Calculated properties

We ran PBEsol, at 300 K with vibrations on RbSrBi (No. 129) and found that its PBEsol volume at 300 K including vibrational effects is 48.36 Å^3/atom.

When lead magnesium tungstate (Pb2MgWO6) (No. 5) is calculated with r²SCAN, the theoretical density is 9.36 g/cm³ and the E_coh per atom is 5.33 eV per atom. Experimentally, Pb2MgWO6 (C2221) has a density of 9190 kg/m³.

When Zr2CoAs (No. 11) is calculated with r²SCAN, the E_form is -0.8 eV per atom.

We ran r²SCAN on potassium germanide (KGe) (No. 15) and found that its E_form is -0.3 eV per atom.

When caesium phosphate (Cs3PO4) (No. 9) is calculated with PBE, the theoretical density is 4.37 g/cm³, the energy relative to the most stable decomposition products is 21 meV atom⁻¹ and the E_coh per atom is 4.37 eV per atom.

We ran r2SCAN+U on Cr3F7 (No. 63) and found that its E_form is -2.8 eV per atom.

We ran DD-r2SCANH with spin-orbit coupling on Rb2LiAlF6 (No. 225) and found that its computed band gap is 13.8 eV.

When In4SnTeBr4 (No. 44) is calculated with an optimally tuned hybrid with spin-orbit coupling, the computed band gap is 0.7 eV.

When Tl2Pb2Sb2Te3 (No. 164) (spin polarisation off) is calculated with r2SCAN+rVV10, the computed band gap is 0.0 eV.

When BaCrRuH6 (No. 109) is calculated with r²SCAN, the theoretical density is 4.54 g/cm³, the E_coh per atom is 3.14 eV per atom and the electronic DOS g(E_F) is 0.158 per eV per atom.

When RbBe2F5 (R3) is calculated with r2SCAN+rVV10, the computed band gap is 7.6 eV.

We ran r2SCAN+U+rVV10 fit to orders, mean field on MnTcO3 (R3c) and found that its molecular-field Néel point (fit to ordered spin states) is 685 K.

When Y2Mn3Cu (No. 166) is calculated with r2SCAN+rVV10, the volume is 19 Å^3/atom.

We ran PBE on CaCd2 (No. 227) and found that its volume is 26 Å^3/atom.

We ran r²SCAN on rock-salt thorium mononitride and found that its bulk modulus K is 187 GPa. Experiment gives it a bulk modulus of 175 GPa (NaCl-type, synchrotron XRD).

When Na2SnTeO6 (No. 146) is calculated with PBE, the volume is 14 Å^3/atom. Measurements on Na2SnTeO6 (P21/c) find a volume of 11.35 Å³/atom (diffraction).

We ran r2SCAN+U+rVV10 on TlCrCl3 (No. 15) and found that its volume is 25 Å^3/atom.

We ran r2SCAN+rVV10 on CsCd2Zn2Sb3 (P63/mmc) and found that its theoretical density is 5.79 g/cm³, its energy relative to the most stable decomposition products is 44 meV atom⁻¹ and its E_coh per atom is 2.12 eV per atom.

When Bi2Be2O5 (No. 5) is calculated with r²SCAN, the theoretical density is 7.51 g/cm³, the energy relative to the most stable decomposition products is 313 meV atom⁻¹ and the E_coh per atom is 4.65 eV per atom.

We ran r2SCAN+U on CoBrCl (No. 31) and found that its computed min. direct gap is 2.75 eV.

When Bi2Si2O7 (P21/c) is calculated with DD-r2SCANH with spin-orbit coupling, the offset of the lowest direct gap above the band gap computed with DD-r²SCANH is 0.03 eV.

When Ni3TeO6-type Mn2ScSbO6 is calculated with r²SCAN, the volume is 12 Å^3/atom.

When LiInBr2 (No. 140) is calculated with r2SCAN+rVV10, the volume is 26 Å^3/atom.

We ran PBE on La2CoScO6 (No. 14) and found that its computed min. direct gap is 1.22 eV.

When Li2GeP2 (I-42d) is calculated with HSE06, the volume is 18 Å^3/atom.

When Na2ReCl6 (P-1) is calculated with r2SCAN+rVV10, the net spin moment is 0.0 μB/atom.

When Ra3Ac2O6 (No. 164) is calculated with r²SCAN, the shear modulus is 31.4 GPa and the Young's modulus E is 83.6 GPa.

When BiAs2Te3I3 (P31m) is calculated with G0W0 from r2SCAN (with r2SCAN's spin-orbit coupling added), the smallest direct bandgap in single-shot GW (G₀W₀) with spin–orbit effects is 1.29 eV and the computed E_g,dir − E_g (G0W0+SOC) is 0.06 eV.

We ran HSE06 on lithium beryllium phosphate (LiBePO4) (No. 82) and found that its net spin moment is 0.0 μB/atom.

We ran r2SCANh on LiBaP (P63/mmc) and found that its E_form is -1.1 eV per atom.

When Li2SiS3 (Cc) is calculated with r²SCAN, the E_form is -1.2 eV per atom.

We ran HSE06 on CsCdAuS2 (No. 67) and found that its E_form is -0.8 eV per atom.